Calculated properties

Task: estimate the r2SCAN+SOC result for A15 Mo3Al (space group Pm-3n).
Answer: density of states within about 0.4 eV of the Fermi energy 0.419 states/eV per atom

Task: estimate the LDA (VWN) result for Mg6IrRh2Cu3 (space group C2/m) (at 6 GPa).
Answer: density of states within about 0.4 eV of the Fermi energy 0.325 states/eV per atom

Task: estimate the HSE06 hybrid DFT result for MgAlB4 (space group P6/mmm) (2 + 2 superlattice).
Answer: density of states within about 0.4 eV of the Fermi energy 0.097 states/eV per atom

Q: What does r2SCAN meta-GGA give for GaSbS2 (space group P2/c)?
A: The density of states within about 0.4 eV of the Fermi energy is 0.122 states/eV per atom and the highest zone-center phonon frequency of the computed cell is 349.7 cm-1.

Q: What does HISS give for Ta3Mo3Al2C4 (space group P-3m1)?
A: The density of states within about 0.4 eV of the Fermi energy is 0.334 states/eV per atom.

Q: What does r2SCAN-L give for CaMgPtGaO6 (space group R3)?
A: The density of states within about 0.4 eV of the Fermi energy is 0.492 states/eV per atom and the Mg2PtGaO6–Ca2PtGaO6 mixing energy (R3 endmembers as reference) is 44.17 meV/atom.

Task: estimate the DFT (PBEsol) result for ordered Sn0.375Ge0.625 (space group Cm).
Answer: density of states within about 0.4 eV of the Fermi energy 0.110 states/eV per atom and enthalpy of mixing ΔH_mix with respect to pure P63/mmc germanium and P63/mmc tin 43.02 meV/atom

Q: What does r2SCAN meta-GGA give for LaAg2ZnIn (space group Cmcm)?
A: The density of states within about 0.4 eV of the Fermi energy is 0.595 states/eV per atom and the highest zone-center phonon frequency of the computed cell is 207.9 cm-1.

Q: What does vdW-DF3-opt2 give for Pb2Ge7Si3 (space group P3m1)?
A: The density of states within about 0.4 eV of the Fermi energy is 0.194 states/eV per atom.

Task: estimate the PBEsol+SOC result for MnGa4 (space group Im-3m).
Answer: density of states within about 0.4 eV of the Fermi energy 0.410 states/eV per atom, max. atomic spin moment m_s 1.143 μB and max. abs. orbital moment on a single atom 0.005 μB
As measured, it has an ordered moment of 0.8 μB (cubic PtHg4 type, for Mn, 1.5 K, neutron powder diffraction).

Task: estimate the HISS result for tetragonal perovskite SrNbO3 (space group I4/mcm).
Answer: density of states within about 0.4 eV of the Fermi energy 0.212 states/eV per atom

Task: estimate the HSE06 hybrid DFT result for TiTa3Zr2N6 (space group R32).
Answer: density of states within about 0.4 eV of the Fermi energy 0.307 states/eV per atom

Task: estimate the WC result for TaPd3 (space group Fmmm).
Answer: density of states within about 0.4 eV of the Fermi energy 0.402 states/eV per atom

Task: estimate the vdW-DF3-opt2 result for Sc2RuIr (space group Cmmm).
Answer: density of states within about 0.4 eV of the Fermi energy 0.516 states/eV per atom

Q: What does DFT-LDA give for LiSc3Pd4 (space group Im-3m)?
A: The density of states within about 0.4 eV of the Fermi energy is 0.601 states/eV per atom and the ScPd–LiPd mixing energy (Pm-3m endmembers as reference) is -14.69 meV/atom.

Q: What does AM05 give for Ba2Zn2GePb (space group Amm2)?
A: The density of states within about 0.4 eV of the Fermi energy is 0.403 states/eV per atom.

Q: What does DFT (PBEsol) give for Ni3PdCd8 (space group Pm-3m) (remark: doubtful)?
A: The density of states within about 0.4 eV of the Fermi energy is 0.450 states/eV per atom.

Task: estimate the HSE06 hybrid DFT result for Ti2MnIn (space group Cmmm).
Answer: density of states within about 0.4 eV of the Fermi energy 0.338 states/eV per atom

Q: What does DFT (PBEsol) give for Ni9FeSn2 (space group Immm)?
A: The density of states within about 0.4 eV of the Fermi energy is 1.109 states/eV per atom, the DOS spin polarization near E_F is -20.54 %, the Hill shear modulus is 72.16 GPa, the VRH-averaged elastic modulus E is 192.8 GPa, the highest zone-center phonon frequency of the computed cell is 273.9 cm-1 and the max. atomic spin moment m_s is 2.820 μB.

Q: What does HSE06 hybrid DFT give for Rh10SnPb (space group C2/m)?
A: The density of states within about 0.4 eV of the Fermi energy is 0.781 states/eV per atom.

Q: What does optPBE-vdW give for Zr4V4Sn3Ge (space group I4mm)?
A: The density of states within about 0.4 eV of the Fermi energy is 0.628 states/eV per atom and the ZrVSn–ZrVGe mixing energy (P4/nmm endmembers as reference) is 15.08 meV/atom.

Task: estimate the r2SCAN meta-GGA result for TaTiNb4Si4 (space group P4/m).
Answer: density of states within about 0.4 eV of the Fermi energy 0.471 states/eV per atom, highest zone-center phonon frequency of the computed cell 484.9 cm-1 and TiNb2Si2–TaNb2Si2 mixing energy (P4/mbm endmembers as reference) -2.572 meV/atom

Task: estimate the BEEF-vdW result for NbW3S8 (space group R-3m).
Answer: density of states within about 0.4 eV of the Fermi energy 0.408 states/eV per atom, Hill shear modulus 22.83 GPa, VRH-averaged elastic modulus E 54.61 GPa, elastic constant C11 152.4 GPa, elastic constant C12 5.94 GPa and elastic constant C13 7.85 GPa

Q: What does TM give for Nb3AlC2 (space group P63/mmc)?
A: The density of states within about 0.4 eV of the Fermi energy is 0.271 states/eV per atom.